ScHF (space group #216); PBE (remark: without LO-TO splitting); maximum zone-center phonon frequency (no LO-TO splitting): 966 cm^-1
cubic hafnium dioxide; PBEsol (remark: without LO-TO splitting); maximum zone-center phonon frequency (no LO-TO splitting): 590 cm^-1; vs observed: HfO2 (P21/c): highest zone-centre phonon = 773 cm⁻¹ (Raman scattering)
ZnO (space group F-43m), +1.8% shear strain between [001] and [110]; PBEsol (remark: without LO-TO splitting); maximum zone-center phonon frequency (no LO-TO splitting): 387 cm^-1; vs observed: unstrained ZnO (P63mc): highest zone-centre phonon = 551.7 cm⁻¹ (single crystal, 10 K, inelastic neutron scattering)
MoSSe, free-standing 2D crystal; PBE (remark: without LO-TO splitting); maximum zone-center phonon frequency (no LO-TO splitting): 426 cm^-1
In4P2NSb (space group R3m); MACE-MPA-0 (machine-learned potential) (remark: without LO-TO splitting); maximum zone-center phonon frequency (no LO-TO splitting): 516 cm^-1
Zn₂PBr (space group #160), -1% isotropic strain within the (0001) plane; PBE+D3(BJ) (remark: without LO-TO splitting); maximum zone-center phonon frequency (no LO-TO splitting): 370 cm^-1
Ni₄GeSi₃ (space group #146); PET-OMat-S (machine-learned potential) (remark: without LO-TO splitting); maximum zone-center phonon frequency (no LO-TO splitting): 358 cm^-1
In2BAlAs4 (space group P3m1); PET-OMat-S (machine-learned potential) (remark: without LO-TO splitting); maximum zone-center phonon frequency (no LO-TO splitting): 569 cm^-1
2H-carborundum (space group #186); Vashishta (force field) (remark: without LO-TO splitting); maximum zone-center phonon frequency (no LO-TO splitting): 1009 cm^-1; vs observed: SiC (3-layer polytype, F-43m): highest zone-centre phonon = 795 cm⁻¹ (Raman)
SrPbZr₂S₆ (space group #25); PET-MAD-S 1.6 (machine-learned potential) (remark: without LO-TO splitting); maximum zone-center phonon frequency (no LO-TO splitting): 412 cm^-1
MgPbSSe (space group P3m1); MACE-MPA-0 (machine-learned potential) (remark: without LO-TO splitting); maximum zone-center phonon frequency (no LO-TO splitting): 301 cm^-1
ferroelectric CDP, (001)-plane biaxial strain: -2.4%, cell clamped out of plane; r²SCAN (remark: without LO-TO splitting); maximum zone-center phonon frequency (no LO-TO splitting): 2784 cm^-1; vs observed: unstrained CsH2PO4 (P21): highest zone-centre phonon = 2680 cm⁻¹ (80 K, Raman)
LaScAl2O6 (space group I-42m); MACE-MPA-0 (machine-learned potential) (remark: without LO-TO splitting); maximum zone-center phonon frequency (no LO-TO splitting): 748 cm^-1
NbMo (space group #74); PBE (remark: without LO-TO splitting); maximum zone-center phonon frequency (no LO-TO splitting): 246 cm^-1
Co₃PdSi₄ (space group #146); GFN1-xTB (tight binding) (remark: without LO-TO splitting); maximum zone-center phonon frequency (no LO-TO splitting): 380 cm^-1
indium(III) phosphate (space group #65); MACE-MPA-0 (machine-learned potential) (remark: without LO-TO splitting); maximum zone-center phonon frequency (no LO-TO splitting): 795 cm^-1